Simulation summary

## Pd2LiBi [Fm-3m]
SevenNet-l3i5 (machine-learned potential) results
energy of formation: -0.44 eV per atom

## zirconium chloronitride, Br-for-Cl substitution in a sheet, sublattice concentration 1/8
r2SCAN results
electron affinity: 4.44 eV

## silicon(IV) oxide [P6322], F-for-O substitution (site 2 of 2), sublattice concentration 1/24
PBE results
lattice constant a: 5.103 Å
lattice constant c: 8.785 Å
mean distance from the doped site to its 2 nearest neighbours: 1.929 Å
change in volume per atom: 1.889 %

## W3Mo5 [C2/m]
PBEsol results
density of states within about 0.4 eV of the Fermi level: 0.583 states/eV per atom

## Ca2SrF6, (110)-cut slab, t_film ≈ 10 Å, surface ∥ parent {111}_cubic, outermost F → Br
PBE results
calculated smallest direct gap: 4.294 eV

## ordered Mg0.5Zn0.5 [C2/m]
PET-MAD-S 1.6 (machine-learned potential) results
volume: 17.6 Å³ per atom

## Ru3Ta [Pm-3m], (111) surface plane, 8.9 Å thick
r2SCAN results
work function: 4.72 eV

## Al2GaP2As [P3m1], (11-20) surface plane, 5.9 Å thick
MACE-MPA-0 (machine-learned potential) results
surface energy: 0.72 J/m²

## ordered Ta0.5Nb0.5N [Imm2], (010) surface plane, 4.3 Å thick
PBE results
calculated band gap: 0.00 eV

## cinnabar-type cadmium(II) telluride [P3221]
SevenNet-l3i5 (machine-learned potential) results
volume: 32.3 Å³ per atom
experimental value: CdTe (F-43m): volume = 34.01 Å³/atom (diffraction)

## ordered In0.25Ga0.75Te [P3m1], Cl-for-Te substitution (site 4 of 4), 6.25% Cl-doped, under +2% (0001) epitaxial strain
PBE+D3(BJ) results
remark: doubtful
net spin moment of the cell: 0.100 μB
largest spin moment on one atom: 0.007 μB

## hcp elemental ruthenium [P63/mmc], (0001) surface plane, 8.5 Å thick
PBE results
work function: 5.01 eV
experimental value: work function = 5.51 eV ((0001) face)

## MgCu5S6 [Cm], Al substituting for Cu (site 1 of 5), 20% Al
PBEsol+D3(BJ) results
density of states within about 0.4 eV of the Fermi level: 0.612 states/eV per atom

## SnMo2WTe8 [Pm], P-for-Te substitution (site 8 of 8), sublattice concentration 1/16
PBE+D3(BJ) results
substitution energy: 0.29 eV

## NiAs-type SnPt [P63/mmc], Au-for-Pt substitution, sublattice concentration 1/16
rSCAN results
density of states within about 0.4 eV of the Fermi level: 0.347 states/eV per atom

## Sn2KCl5 [I4/mcm]
HSE06 results
calculated band gap: 3.82 eV

## PbGe11 [P3m1]
PBE results
remark: doubtful
density of states within about 0.4 eV of the Fermi level: 0.110 states/eV per atom

## Al2Zn [P-3m1], Ga-for-Al substitution, biaxial ε∥ = -3% in (0001) ({111} in cubic indices), 25% Ga
PBEsol results
density of states within about 0.4 eV of the Fermi level: 0.352 states/eV per atom

## Ti2CS [P63/mmc]
LDA results
density of states within about 0.4 eV of the Fermi level: 0.313 states/eV per atom

## ordered CdS0.5Se0.5 [R3m], (11-20) surface plane, 8.4 Å thick
AM05 results
ionization potential: 5.89 eV

## WMoO6 [Pmc21], sheet, 1 layer
rev-vdW-DF2 results
mean electron mass: 0.50 electron masses

## GeC4Si3 [P3m1]
PBE results
density: 3.807 g/cm³
mean distance to the nearest neighbour: 1.838 Å
lattice constant a: 3.132 Å
lattice constant c: 10.52 Å
mean distance from Ge to its 4 nearest neighbours: 2.075 Å
mean distance from C to its 4 nearest neighbours: 1.886 Å

## KZnP [P63/mmc], neutral Zn interstitial, under -1% of biaxial strain in the (0001) plane, 24-atom cell, from the pure elements
vdW-DF-C09 results
defect formation energy: 2.34 eV

## MgZnO2 [R-3m], neutral Zn vacancy, under -3% of biaxial strain in the (0001) plane ({111} on the underlying cubic axes), 28-atom cell
HSE06 results
remark: doubtful
net spin moment of the cell: 1.994 μB